Computed values

crystal	symmetry	system	method	calculated smallest direct gap [eV]	expt.
MoWS2Se2	Pm	biaxial ε_∥ = +1.5%, (001) plane	PBE+D3(BJ)	1.355	MoWS2Se2 (alloy, P63/mmc): optical gap = 1.74 eV (nanostructure, UV-Vis absorbance)
InAlN2	I-42d	-	HSE06@PBE	2.363	Al0.5In0.5N (alloy, wurtzite, P63mc): optical gap = 2.56 eV (film, sputtered on sapphire, degenerate n-type 10^20-10^21 cm-3, Burstein-Moss shifted)